Calculated properties

Crystal, Space group, Case, measured, Method, Result
NiSO4, "Cmcm, No. 63", -, volume = 10.68 Å³/atom (diffraction), r2SCAN+rVV10, volume 10.4 Å³/atom
Cs2KAlAs2, "Ibam, No. 72", start: r²SCAN, -, GW (G0W0@r2SCAN), computed band gap 1.95 eV
Ba2SbH, "P4/nmm, No. 129", -, -, a fit to the RPA's screening (on r2SCAN's bands), inverse range of the screening 1.14 Å⁻¹
HfW2N4, "Pnnm, No. 58", -, -, r²SCAN, energy of formation -1.10 eV/atom
Ca5SiSb2, "R-3m, No. 166", -, -, diffusion Monte Carlo on cohesion (with LDA's fixed nodes), cohesive energy by diffusion Monte Carlo 3.21 eV per atom
TiVCl4, "P2/c, No. 13", transition: Néel, -, r2SCAN+U+rVV10 fit to orders, Curie-Weiss temperature by the fit to orders -579 K
Zn2Sn2SbP3, "R3m, No. 160", -, -, r²SCAN, energy of formation -0.15 eV/atom
CaCu5-type LaCo5, -, -, "ordered moment = 1.76 μB (for Co, 293 K, time-of-flight neutron powder diffraction)", r²SCAN, largest atomic moment 1.87 μB; size of the spin polarisation at Fermi level 60 %
AgMnTe2, "I-42d, No. 122", -, -, GGA-PBE, largest atomic moment 3.85 μB; magnetisation 0.38 T; size of the spin polarisation at Fermi level 100 %; lead of parallel spins over the best other order 86 meV per magnetic atom
Hf2BN, "Fd-3m, No. 227", -, -, r²SCAN, density 12.43 g/cm³; energy above competing phases 97 meV/atom; cohesive energy 7.24 eV/atom; states at Fermi level 0.18 per eV per atom
LiRuGe, I4/mmm, -, -, r²SCAN, volume 15.8 Å³/atom
ReI2Cl2, "Fdd2, No. 43", -, -, a study of an altermagnet's splitting in HSE06 (with r2SCAN+rVV10's k-mesh correction), mean altermagnetic splitting in HSE06 0.040 eV
LiSbS2, "Pna2_1, No. 33", -, -, r²SCAN, density 3.66 g/cm³
HoGa2, "P6/mmm, No. 191", -, volume = 20.51 Å³/atom (diffraction), r²SCAN, volume 20.4 Å³/atom
Cs4CrSiP4, "I222, No. 23", -, -, r2SCAN+rVV10, volume 32.5 Å³/atom
Cs2Rb2V3F10, "I4/mmm, No. 139", -, -, r2SCAN+U, volume 16.4 Å³/atom
Tl2Y2SnS5, "R3m, No. 160", "gap: HSE06, wavelength: 589, thickness: 500", -, r2SCAN+rVV10 with independent particles and HSE06's gap, electronic permittivity by independent particles 8.05
Ba2AlRuO6, "Fm-3m, No. 225", -, -, r²SCAN, volume 12.3 Å³/atom
NbVBr6, C2, -, -, r2SCAN+U+rVV10, volume 28.1 Å³/atom
Sr2Co2O5, "C2, No. 5", -, -, r2SCAN+U, energy of formation -2.03 eV/atom
RbLi5O2F2, "C222, No. 21", -, -, GGA-PBE, energy of formation -2.13 eV/atom
Na3LaAl2P4, "P2/m, No. 10", -, -, r²SCAN, volume 22.6 Å³/atom
Ba4Fe2Te4I5, "I4/m, No. 87", -, -, r2SCAN+rVV10, density 5.31 g/cm³; energy above competing phases 22 meV/atom; cohesive energy 3.88 eV/atom
Ca3As4, Fdd2, "gap: G0W0, wavelength: 589, thickness: 500", -, "an independent-particle absorption spectrum (r2SCAN, shifted to G0W0's gap)", computed height of the onset of absorption above the band gap 0.40 eV; refractive index at 589 nm 3.84; birefringence at 589 nm 1.120